Calculated properties

Crystal  Space group  System  Method  Theoretical electronic band gap [eV]  expt.
MgZnSiO4  Imma  -  PBE+D3  3.1  -
Mg3ZnO4  C2/m  (010) surface, 7.5 Å film  DFT-PBEsol  1.4  -
(0001)-oriented hexagonal Mo3InSe3 surface  P6_3/m  slab thickness = 6.7 Å  DFT (LDA)  0.0  bulk Mo3InSe3 (P63/m): band gap = 0 eV (a metal, no gap)
rhombohedral BiSbSeTe2  R3m  sheet, 1-layer  HSE06@PBE  1.1  -